Simulation summary

formula, symmetry, system, experiment, method, remark, result
TlAgSnBr6, No. 163, -, -, r2SCAN+rVV10, -, nearest neighbours (Sn–Br) 2.63 Å; nearest neighbours (Ag–Br) 2.85 Å; nearest neighbours (Tl–Br) 3.22 Å
NbAuZn4, P6/mmm, -, -, r²SCAN, -, permittivity at 633 nm (ε1) 2.2; permittivity at 633 nm (ε2) 13
Sr2SnS5, No. 18, -, -, r2SCAN shifted to the HSE06 gap, -, refractive index at long wavelengths 2.44; electronic permittivity 5.96; refractive index at 589 nm 2.66; birefringence at long wavelengths 0.101; birefringence at 589 nm 0.139; onset of direct absorption at 1 per μm 2.38 eV
La2Ni4CuP3, No. 115, -, -, r²SCAN, -, plasma frequency 3.17 eV; rms Fermi velocity 3.57 ×10⁵ m/s; resistivity times mean free path 18.6 ×10⁻¹⁶ Ω m²; lowest plasma frequency 1.69 eV; highest plasma frequency 3.70 eV; resistivity times mean free path along best axis 13.8 ×10⁻¹⁶ Ω m²
Cd2SbCl, No. 122, -, -, r2SCAN+rVV10, -, energy above hull 103 meV/atom; cohesive energy 2.17 eV/atom; density 4.96 g/cm³; formation energy with spin-orbit coupling -0.472 eV/atom
GeH2At2, No. 12, -, -, r2SCAN+rVV10 shifted to the HSE06 gap, -, computed onset above band gap 0.47 eV; onset of direct absorption at 10 per μm 2.66 eV; direct absorption at 589 nm 0.00 per μm; efficiency of an ideal solar cell 0.5 μm thick by direct absorption 8.9 %
CaAu3Ga3, No. 11, -, -, r²SCAN, -, interband ε2 (3 eV) 9.7; interband ε2 (5 eV) 5.1
Am2ZrTiO6, I4/m, -, -, r2SCAN+U, -, mean Bader basin volume (Am) 19.1 Å³; mean Bader basin volume (Zr) 9.8 Å³; mean Bader basin volume (Ti) 7.0 Å³; mean Bader basin volume (O) 12.3 Å³
Pd6InSb, P4/mmm, -, -, r²SCAN, -, reflectance (450 nm) 63 %; reflectance (550 nm) 66 %; reflectance (633 nm) 67 %; reflectance (650 nm) 67 %
Ba2CuGa4Ge3, P-4m2, -, -, r²SCAN, -, colour CIELAB (L*) 79; colour CIELAB (a*) 1; colour CIELAB (b*) -2; colour CIELAB (C*) 2
ThZn4, I4/mmm, -, volume 18.87 Å³/atom (diffraction), r²SCAN, -, volume 18.5 Å³/atom
Zr2Ir2Al, No. 71, -, -, r²SCAN, -, field gradient Vzz (Zr) -3.53 ×10²¹ V/m²; field gradient's asymmetry (Zr) 0.60; quadrupole coupling size (Zr) 15.0 MHz; highest NQR line (Zr) 4.24 MHz; field gradient Vzz (Al) 4.95 ×10²¹ V/m²; field gradient's asymmetry (Al) 0.66
C14H12ClIN2O3, No. 2, -, -, r2SCAN+rVV10, -, quadrupole coupling size (Cl) 68.1 MHz; highest NQR line (Cl) 34.2 MHz
YbTcRhSi2, No. 119, -, -, r²SCAN, -, "electrons per atom (filled shells, Rh 4d) 8.4; band centre from the Fermi level (filled shells, Rh 4d) -3.01 eV; electrons per atom (filled shells, Si 3p) 2.7; band centre from the Fermi level (filled shells, Si 3p) -3.51 eV"
BaMgGe, No. 194, -, -, r²SCAN, -, electron effective mass 0.25 m_e
HfCoB4, No. 65, -, -, r²SCAN, -, bulk modulus 255 GPa
LaCoRhSi2, No. 119, -, -, r²SCAN, -, "electrons per atom (filled shells, La 5d) 2.2; band centre from the Fermi level (filled shells, La 5d) -2.85 eV; electrons per atom (filled shells, La 4f) 0.2; band centre from the Fermi level (filled shells, La 4f) -2.12 eV; electrons per atom (filled shells, Co 3d) 7.9; band centre from the Fermi level (filled shells, Co 3d) -1.99 eV"
Sc2AuZn2, No. 8, -, -, r²SCAN, -, interband ε2 (3 eV) 10; interband ε2 (5 eV) 7.4
Sr3Au2Zn3, No. 63, -, -, r²SCAN, -, states at the Fermi level per eV per atom of its element (Sr 4d) 0.76; states at the Fermi level per eV per atom of its element (Au 5d) 0.055; states at the Fermi level per eV per atom of its element (Zn 3d) 0.005
Mn6O11F, No. 38, -, -, r2SCAN+U, -, bulk modulus 222 GPa
CaGeS2, No. 11, -, -, r2SCAN+rVV10 shifted to the HSE06 gap, -, refractive index at 589 nm (at 30° from a) 2.99; refractive index at 589 nm (at 30° from c) 3.14; refractive index at 589 nm (along b) 3.75
Ni3Cu, P-6m2, -, -, r²SCAN, -, reflectance (450 nm) 65 %; reflectance (550 nm) 71 %; reflectance (633 nm) 70 %; reflectance (650 nm) 70 %
Ba2Pd12As7, No. 147, -, -, r²SCAN, -, field gradient Vzz (Ba) 2.21 ×10²¹ V/m²; field gradient's asymmetry (Ba) 0.00; quadrupole coupling size (Ba) 12.6 MHz; highest NQR line (Ba) 6.31 MHz
TiCoNiRh, No. 47, -, -, r²SCAN, -, elastic constant (C44) 135 GPa; elastic constant (C55) 158 GPa; elastic constant (C66) 126 GPa
KOsOF4, C2/m, 189Os Mössbauer spectrum, -, r²SCAN, -, isomer shift against a source of ¹⁸⁹Ir (Os) 0.22 mm/s
Na3Cd2OsO6, No. 12, -, -, r²SCAN, -, largest spin moment within a sphere 1.42 μB
Ba3Mg2Cu2Sb4, No. 164, -, -, HSE06, -, computed least direct gap 1.19 eV; computed band gap with spin-orbit coupling 0.55 eV; computed least direct gap with spin-orbit coupling 1.02 eV
Sc6MgZn5, No. 71, -, -, r²SCAN, -, interband ε2 (0.5 eV) 14; interband ε2 (0.75 eV) 4.3; interband ε2 (1 eV) 11; interband ε2 (1.25 eV) 21; interband ε2 (1.5 eV) 21; interband ε2 (2 eV) 17
BaLaAuTeS2, No. 63, -, -, r2SCAN+rVV10, -, energy above hull 115 meV/atom; cohesive energy 4.88 eV/atom; density 6.18 g/cm³; formation energy with spin-orbit coupling -1.723 eV/atom
Ni15Al4Sb, P4/mmm, -, -, r²SCAN, -, log moment slope with log volume 1.48; hydrostatic bulk modulus 199 GPa
Zr2SnSb3, No. 115, -, -, r²SCAN, "metallic, and in good metals electrons carry most of the heat", bulk over shear modulus 2.10; longitudinal sound speed 4.43 km/s; transverse sound speed 2.39 km/s; mean sound speed 2.67 km/s; Debye temperature 275 K; minimum lattice thermal conductivity 0.61 W/(m K)
Mg2NiPd, No. 123, -, -, r²SCAN, -, wavelength (dip in reflectance) 460 nm; reflectance (dip in reflectance) 51 %